At the PBE level, MnZn2Te3 [Imm2] (remark: not the ground state) shows a V/N of 30.2 Å^3/atom. According to optB88-vdW, body-centered cubic Au has a V/N of 18.1 Å^3/atom. In the lab, Au (Fm-3m) shows a volume of 16.96 Å³/atom (diffraction). According to SevenNet-l3i5 (machine-learned potential), TiNbMo2 [P2/m] has a V/N of 16.5 Å^3/atom. According to PBEsol, InTl2GaSe4 [P2/m] (+0.5% biaxial strain in the (001) plane) has a V/N of 25.1 Å^3/atom. At the PET-MAD-S 1.6 (machine-learned potential) level, ZrTaNbN3 [C2] shows a V/N of 11.3 Å^3/atom. According to LDA, Sr2ZrTiO6 [Pmm2] has a V/N of 12.7 Å^3/atom. At the SevenNet-0+D3(BJ) (machine-learned potential) level, CdZrTa2O8 [Cm] shows a V/N of 13.1 Å^3/atom. At the PBE level, NbMnFe4 [P-6m2] (+1% biaxial strain in the (0001) plane) shows a V/N of 12.9 Å^3/atom.